First-principles data

rhombohedral Al$_{5}$In$_{2}$P$_{3}$As$_{4}$ (space group R3m), external pressure of 3 GPa | r2SCAN meta-GGA | mean atomic volume: 22 Å³ per atom
C6H4Te4 (space group P21/c) | HSE06+D3 | mean atomic volume: 19 Å³ per atom
γ-Ti$_{3}$O$_{5}$ | GFN1-xTB (tight binding) | mean atomic volume: 9 Å³ per atom; vs experiment: volume 10.68 Å³/atom (300 K, diffraction)
tetragonal Sn$_{4}$NbTa (space group I422), +4.5% equibiaxial strain in (110) | r2SCAN meta-GGA | mean atomic volume: 24 Å³ per atom
trigonal MnMgBr$_{6}$ (space group P312) | DFT (PBEsol) | mean atomic volume: 25 Å³ per atom
tetragonal CoHf$_{4}$P (space group P4/mcc), -1.5% [001] uniaxial strain | DFT (PBEsol) | mean atomic volume: 17 Å³ per atom
TlLuTe2 (space group P63/mmc) | DFT (PBEsol) | mean atomic volume: 32 Å³ per atom
rhombohedral InNi$_{8}$Ca$_{3}$ (space group R3m), external pressure of 20 GPa | PET-OMat-S (machine-learned potential) | mean atomic volume: 13 Å³ per atom
calcium ferrite-type Al$_{2}$CaO$_{4}$ | CHGNet 0.3.0 (machine-learned potential) | mean atomic volume: 10 Å³ per atom; vs experiment: Al2CaO4 (P21/c): volume 12.76 Å³/atom (diffraction)
orthorhombic Cu$_{3}$Au (space group Pmm2) | PET-OMat-S (machine-learned potential) | mean atomic volume: 14 Å³ per atom; vs experiment: Cu3Au (Pm-3m): volume 13.08 Å³/atom (diffraction)
orthorhombic Ag$_{5}$Pd$_{4}$ (space group Immm), +3% equibiaxial strain in (100) | PET-MAD-S 1.6 (machine-learned potential) | mean atomic volume: 17 Å³ per atom
hexagonal GaW$_{3}$C$_{2}$ (space group P6$_{3}$/mmc) | SevenNet-0 (machine-learned potential) (remark: doubtful: it relaxed to a cell whose proportions differ from the given one's by over 8%) | mean atomic volume: 13 Å³ per atom
monoclinic Ca$_{6}$As$_{3}$P (space group Cm) | DFT (PBEsol) | mean atomic volume: 27 Å³ per atom
rock-salt InAs (space group Fm-3m), at 4 GPa | HSE06 hybrid DFT | mean atomic volume: 22 Å³ per atom; vs experiment: InAs (F-43m) at ambient pressure: volume 27.79 Å³/atom (diffraction)
tetragonal Sn$_{2}$AuNi$_{9}$ (space group P4/mmm) | PET-OMat-S (machine-learned potential) | mean atomic volume: 13 Å³ per atom
tetragonal GaMnNb (space group I4mm) | r2SCAN meta-GGA (remark: doubtful: it relaxed to a cell whose proportions differ from the given one's by over 8%) | mean atomic volume: 15 Å³ per atom
tetragonal ScCs$_{2}$I$_{5}$ (space group P4/mmm), +1.5% [001] uniaxial strain | DFT (PBEsol) | mean atomic volume: 48 Å³ per atom
ThSi2-type BaGe2 (space group I41/amd) | DFT (PBEsol) | mean atomic volume: 27 Å³ per atom; vs experiment: volume 27.93 Å³/atom (diffraction)
tetragonal Al$_{4}$Pd$_{5}$La (space group P4/mmm) | PET-OMat-S (machine-learned potential) | mean atomic volume: 16 Å³ per atom
SrAuS2 (space group C2/m) | DFT (PBEsol) | mean atomic volume: 24 Å³ per atom
LuCo2As2 (space group I4/mmm) | DFT (PBEsol) | mean atomic volume: 15 Å³ per atom
CsRbK2Ca4As4 (space group I4mm) | DFT (PBEsol) | mean atomic volume: 34 Å³ per atom
trigonal PbFeTeO$_{6}$ (space group P312) | DFT (PBEsol) | mean atomic volume: 13 Å³ per atom
tetragonal Ag$_{2}$Pd$_{5}$Zr (space group I4/mmm) | EAM (force field) | mean atomic volume: 16 Å³ per atom